First-principles data

rhombohedral AgCdAl$_8$ (R3m) by DFT (PBEsol) => calculated E$_{gap}$ 0.00 eV
hexagonal WMo$_2$Te$_6$ (P$\bar{6}$m2) by HSE06+D3 => calculated E$_{gap}$ 1.20 eV
Cd3Te2Br2 (P-4m2) by hybrid DFT (HSE06) => calculated E$_{gap}$ 1.89 eV
K4AgGaS4 (I222) by hybrid DFT (HSE06) => calculated E$_{gap}$ 3.21 eV
orthorhombic (SCl$_2$)(Br$_2$) (Pmmn) by evGW0 => calculated E$_{gap}$ 2.71 eV
ZnSb2O6 (P42/mnm) by r2SCAN+rVV10 => calculated E$_{gap}$ 1.67 eV; vs measured: band gap 3.31 eV (single crystal, 295 K, UV-vis absorption edge)
cubic K$_3$SbS$_4$ (I$\bar{4}$3m) by DFT (r2SCAN) => calculated E$_{gap}$ 2.66 eV
tetragonal (NO$_2$)H$_4$F$_5$ (I$\bar{4}$) by hybrid DFT (HSE06) => calculated E$_{gap}$ 6.07 eV
orthorhombic SrCuAg (Imm2) by DFT (r2SCAN) => calculated E$_{gap}$ 0.00 eV
orthorhombic BiSeBr (Pnma) by hybrid DFT (HSE06) => calculated E$_{gap}$ 2.25 eV; vs measured: band gap 1.5 eV (experimental value quoted from Springer Materials)
orthorhombic Zn$_2$GeSiAs$_4$ (P222$_1$), start: r²SCAN by GW (G₀W₀@r2SCAN) => calculated E$_{gap}$ 1.57 eV
tetragonal Hf$_2$Ta$_5$Ga (P4/mmm) by DFT (r2SCAN) => calculated E$_{gap}$ 0.00 eV
triclinic Si$_4$O$_7$S (P1) by r2SCAN+rVV10 => calculated E$_{gap}$ 5.23 eV
rhombohedral Cs$_4$MgI$_6$ (R$\bar{3}$c) by DFT (r2SCAN) => calculated E$_{gap}$ 3.99 eV
triclinic SrTeO$_3$ (P1) by an optimally tuned hybrid with spin-orbit coupling => calculated E$_{gap}$ 5.91 eV
rhombohedral PtSiS (R3) by GW (G₀W₀@r2SCAN) => calculated E$_{gap}$ 2.05 eV